At the PET-MAD-S 1.6 (machine-learned potential) level, rhombohedral BaBiO3 (space group R-3) (+2.25% biaxial strain in the (11-20) plane) shows a volume of 16.8 Å³/atom. In experiments on unstrained BaBiO3 (R-3), the volume is 16.52 Å³/atom (diffraction). At the HSE12 level, Rb₂AlH₅ (space group P4/mmm, tetragonal) shows a volume of 17.3 Å³/atom. At the r²SCAN level, CuAuIn4 (space group P4/mmm) shows a volume of 22.2 Å³/atom. At the optB86b-vdW level, Mg₃Y₄Al (space group P4/mmm, tetragonal) shows a volume of 25.8 Å³/atom.